Computed values

GaAs | PBE0@PBE | calculated energy gap 1.94 eV; vs experimental value: band gap 1.43 eV (zincblende)
TiWMoNi (space group F-43m, #216) | PET-OMat-S (machine-learned potential) | V/N 14.7 Å3/atom
hexagonal close-packed Zn, under biaxial strain of +3% in the (11-20) plane | DFT-r2SCAN | V/N 15.3 Å3/atom; vs experimental value: unstrained Zn (P63/mmc): volume 15.21 Å³/atom (diffraction)
InGaAlP<sub>3</sub> (space group Imm2, #44) | PET-OMAD-S (machine-learned potential) | arithmetic mean of the Voigt and Reuss shear moduli 36.39 GPa | E<sub>Hill</sub> 93.90 GPa | Poisson's ratio (Voigt–Reuss–Hill average) 0.290 | Vickers hardness predicted by an empirical model 5.495 GPa | longitudinal sound speed in the polycrystalline material 5.655 km s⁻¹ | polycrystalline shear wave velocity 3.075 km s⁻¹